{"compound": "W₃MoSe₂Te₆", "space_group": "Pm", "system": "-0.5% biaxial strain in the (001) plane", "method": "PBE+D3(BJ)", "lattice constant a [Å]": 6.213, "lattice constant b [Å]": 3.389, "lattice constant c [Å]": 13.38, "density [g/cm³]": 9.261, "mean distance to the nearest neighbour [Å]": 2.643, "shortest distance from Te to its first shell of neighbours [Å]": 2.684}
{"compound": "tungsten disulfide (WS₂)", "space_group": "P6₃/mmc", "system": "+1% biaxial strain in the (0001) plane", "method": "PBE+D3(BJ)", "lattice constant a [Å]": 3.185, "lattice constant c [Å]": 12.09, "density [g/cm³]": 7.751, "mean distance to the nearest neighbour [Å]": 2.414, "shortest distance from W to its first shell of neighbours [Å]": 2.414, "longest distance from W to its first shell of neighbours [Å]": 2.414, "experimental value": "unstrained WS2 (hexagonal, P63/mmc): density 7.55 g/cm³ (x-ray); unstrained WS2 (tungstenite, P63/mmc): a = 3.18 Å"}
{"compound": "Li₅Co₂Mn₅O₁₂", "space_group": "C2", "method": "PBE+U", "lattice constant a [Å]": 5.205, "lattice constant b [Å]": 8.998, "lattice constant c [Å]": 9.865, "β of the conventional cell [°]": 100.5}
{"compound": "Sm₂CoGa₈", "space_group": "P4/mmm", "method": "DFT (PBE)", "lattice constant a [Å]": 4.287, "lattice constant c [Å]": 11.28, "experimental value": "a = 4.264, c = 11.14 Å (Ho2CoGa8 type)"}
{"compound": "CuCrP2S6", "space_group": "C2", "method": "rev-vdW-DF2", "lattice constant a [Å]": 5.867, "lattice constant b [Å]": 10.18, "lattice constant c [Å]": 6.599, "density [g/cm³]": 3.261, "mean distance to the nearest neighbour [Å]": 2.132, "β of the conventional cell [°]": 107.0}
{"compound": "Sr₂ZrTiO₆", "space_group": "I4/m", "system": "at 6 GPa", "method": "DFT (PBE)", "lattice constant a [Å]": 5.607, "lattice constant c [Å]": 8.080, "density [g/cm³]": 5.365, "mean distance to the nearest neighbour [Å]": 2.099, "shortest distance from O to its first shell of neighbours [Å]": 1.961, "longest distance from O to its first shell of neighbours [Å]": 2.072}
{"compound": "beta-Si3N4", "space_group": "P63/m", "system": "at 4 GPa", "method": "DFT (PBE)", "lattice constant a [Å]": 7.617, "lattice constant c [Å]": 2.910, "density [g/cm³]": 3.186, "mean distance to the nearest neighbour [Å]": 1.735, "shortest distance from N to its first shell of neighbours [Å]": 1.733, "longest distance from N to its first shell of neighbours [Å]": 1.739, "experimental value": "Si3N4 (hexagonal, P63/m) at ambient pressure: a = 7.608, c = 2.911 Å (298 K, hexagonal form with the shorter c axis); Si3N4 (β, P63/m) at ambient pressure: density 3.2 g/cm³ (whisker)"}
{"compound": "ScGaAl₂N₄", "space_group": "P3m1", "system": "+0.75% biaxial strain in the (0001) plane", "method": "DFT (PBEsol)", "lattice constant a [Å]": 3.238, "lattice constant c [Å]": 10.32, "density [g/cm³]": 3.982, "mean distance to the nearest neighbour [Å]": 1.931, "shortest distance from Ga to its first shell of neighbours [Å]": 1.964, "longest distance from Ga to its first shell of neighbours [Å]": 1.971}
{"compound": "Fe₃NiB₄", "space_group": "Imm2", "system": "-3% uniaxial strain along [001]", "method": "DFT (PBEsol)", "lattice constant a [Å]": 2.941, "lattice constant b [Å]": 2.937, "lattice constant c [Å]": 14.22, "density [g/cm³]": 7.284, "mean distance to the nearest neighbour [Å]": 1.914, "shortest distance from Ni to its first shell of neighbours [Å]": 2.032}
{"compound": "MoSn3S8", "space_group": "R-3m", "system": "-1.2% biaxial strain in the (11-20) plane", "method": "DFT (PBE)", "lattice constant a [Å]": 7.440, "lattice constant c [Å]": 17.60, "density [g/cm³]": 4.144, "mean distance to the nearest neighbour [Å]": 2.511, "shortest distance from Mo to its first shell of neighbours [Å]": 2.447, "longest distance from Mo to its first shell of neighbours [Å]": 2.452}
{"compound": "Cd₂OSe", "space_group": "R3̄m", "method": "DFT (PBEsol)", "lattice constant a [Å]": 3.658, "lattice constant c [Å]": 18.03, "density [g/cm³]": 7.627, "mean distance to the nearest neighbour [Å]": 2.524}
{"compound": "B2 PdCu", "space_group": "Pm3̄m", "system": "at 3 GPa", "method": "DFT (PBEsol)", "lattice constant a [Å]": 2.947, "density [g/cm³]": 11.03, "mean distance to the nearest neighbour [Å]": 2.552, "shortest distance from Cu to its first shell of neighbours [Å]": 2.552, "longest distance from Cu to its first shell of neighbours [Å]": 2.552, "change in volume [%]": -1.541, "experimental value": "PdCu (CsCl type (B2), Pm-3m) at ambient pressure: a = 2.995 Å"}
{"compound": "Sc₂CoSiN₄", "space_group": "P6̄m2", "method": "DFT (PBEsol)", "lattice constant a [Å]": 3.240, "lattice constant c [Å]": 9.910, "density [g/cm³]": 4.293, "mean distance to the nearest neighbour [Å]": 1.919}
{"compound": "MoPt2Si3", "space_group": "Pmc21", "method": "DFT (PBE)", "lattice constant a [Å]": 3.514, "lattice constant b [Å]": 9.244, "lattice constant c [Å]": 5.524, "density [g/cm³]": 10.55, "mean distance to the nearest neighbour [Å]": 2.452, "shortest distance from Si to its first shell of neighbours [Å]": 2.405, "experimental value": "a = 3.484, b = 9.151, c = 5.482 Å (293 K, diffraction, on the paper's own axes)"}
{"compound": "TlI-type tin monosulfide", "system": "+2.4% uniaxial strain along [001]", "method": "rev-vdW-DF2", "lattice constant a [Å]": 4.041, "lattice constant b [Å]": 11.48, "lattice constant c [Å]": 4.200, "density [g/cm³]": 5.141, "mean distance to the nearest neighbour [Å]": 2.599, "shortest distance from S to its first shell of neighbours [Å]": 2.599, "experimental value": "unstrained SnS (orthorhombic, Pnma): density 5.08 g/cm³"}
{"compound": "NaY₃S₃TeSe", "space_group": "P6̄", "method": "DFT (PBEsol)", "lattice constant a [Å]": 9.540, "lattice constant c [Å]": 4.267, "density [g/cm³]": 2.925, "mean distance to the nearest neighbour [Å]": 2.618}